Computed values

Compound	Symmetry	Case	Theory	Remark	Result	observed
TaNb3As2P2	Cm	-	DFT-PBE	-	energy of formation -0.8 eV per atom	-
tetragonal Sr2ZrNbO6 (strontium zirconium niobium oxide)	P4/mmm, #123	under 4 GPa pressure	DFT (LDA)	-	volume 13 Å³ per atom	-
tetragonal SnGeS2	P4/mmm, #123	-	DFT-PBE	without LO-TO splitting	top optical phonon 155 cm⁻¹	-
WMoSe4 (tungsten molybdenum selenide)	-	2D form, uniaxially strained in-plane by +0.75%, normal to a shortest lattice vector	DFT-PBE	-	electron affinity 3.8 eV	-
monoclinic MoTiCr2N4 (molybdenum titanium chromium nitride)	P2/m, #10	-	WC	-	density of states within about 0.2 eV of the Fermi level 0.494 states/eV per atom; spin polarisation near the Fermi level 24.98 %; largest spin moment on one atom 2.373 μB	-
BiSbTe3	-	2D form, uniaxially strained in-plane by +0.75%, normal to a shortest lattice vector	DFT-PBEsol	-	calculated smallest direct gap 0.951 eV	-
rhombohedral RuCo2NiSi4 (ruthenium cobalt nickel silicide)	R-3m, #166	-	SevenNet-0 (machine-learned potential)	-	energy of formation -0.5 eV per atom	-
NbPO5	P4/nmm	started as P4/n	DFT-PBEsol	-	volume 12 Å³ per atom	NbPO5 (P4/n): volume 11.97 Å³/atom (298 K, diffraction)